First-principles data

## CoY₃Ca [Pm3̄m]
DFT-r2SCAN results
unscreened plasma energy of free electrons: 2.38 eV
lowest plasmon: 10.83 eV
plasmonic quality −ε1/ε2 at 633 nm: 0.23
sunlight absorbed by an opaque piece: 44 %
daylight through a 10 nm film: 30 %
mean interband ε2 from 800 to 2500 nm: 27

## CrLaGeO₅ [Pbam]
DFT-r2SCAN results
Curie Weiss temperature: -270 K

## GaZn₄Pt₃Sr₂ [P4̄m2]
DFT-r2SCAN results
absorption of a small sphere in water (400 to 700 nm): 22 μm²/μm³
absorption of a small sphere in water (700 to 1350 nm): 4.9 μm²/μm³

## Au₅Ba₆ [Immm]
DFT-r2SCAN results
interband ε2 (3 eV): 2.8
interband ε2 (5 eV): 5.4

## Rb₂H₆TeO₁₀S [P2₁/c]
DFT-r2SCAN results
electron effective mass: 0.92 m_e

## Rb₆BrCl₂F₃ [C2/m]
r2SCAN+rVV10 results
mean Bader basin volume (Rb): 27.3 Å³
mean Bader basin volume (Br): 42.6 Å³
mean Bader basin volume (Cl): 37.3 Å³
mean Bader basin volume (F): 19.5 Å³

## MnK₆S₄ [P6₃mc]
r2SCAN+rVV10 results
volume: 28.8 Å³/atom
measured: volume 29.33 Å³/atom (diffraction)

## Pt₂Ti₂Ca [I4/mmm]
DFT-r2SCAN results
reflectance (450 nm): 42 %
reflectance (550 nm): 47 %
reflectance (633 nm): 46 %
reflectance (650 nm): 46 %

## Mn₃CoNa₃S₈ [R3̄m]
DFT-r2SCAN results
volume: 18.6 Å³/atom

## Ga₅Zn₅Ag₂ [C2/m]
DFT-r2SCAN results
states at the Fermi level per eV per atom of its element (Ag 4d): 0.047
states at the Fermi level per eV per atom of its element (Zn 3d): 0.009
states at the Fermi level per eV per atom of its element (Ga 4s): 0.11
states at the Fermi level per eV per atom of its element (Ga 4p): 0.31

## CuPt₆Sb [P4/mmm]
DFT-r2SCAN results
volume: 15.5 Å³/atom

## Fe2Co4Ga2C [I4/mmm]
DFT-HSE06 results
calculated band gap: 0.00 eV

## Sc₃Ag₂CsSe₆ [C2/m]
r2SCAN+rVV10 results
electron mass (at 12° from a): 0.57 m_e
electron mass (along b): 0.62 m_e
electron mass (at 12° from the normal to the ab plane): 1.2 m_e

## Ag7ZnAl4 [C2/m]
DFT-r2SCAN results
elastic constant (C44): 45.4 GPa
elastic constant (C55): 26.1 GPa
elastic constant (C66): 55.3 GPa
elastic constant (C15): 32.6 GPa
elastic constant (C25): -18.3 GPa
elastic constant (C35): -13.0 GPa

## PtNi₂Zr₅ [I4/mcm]
DFT-r2SCAN results
absorption of a small sphere in water (400 to 700 nm): 15 μm²/μm³
absorption of a small sphere in water (700 to 1350 nm): 4.1 μm²/μm³

## MnLiRbTe₂ [I4̄m2]
r2SCAN+rVV10 results
electrons per atom (filled shells, Rb 4p): 6.0
band centre from the valence band top (filled shells, Rb 4p): -11.28 eV
electrons per atom (filled shells, Mn 3d): 5.4
band centre from the valence band top (filled shells, Mn 3d): -2.86 eV
electrons per atom (filled shells, Te 5s): 1.8
band centre from the valence band top (filled shells, Te 5s): -10.32 eV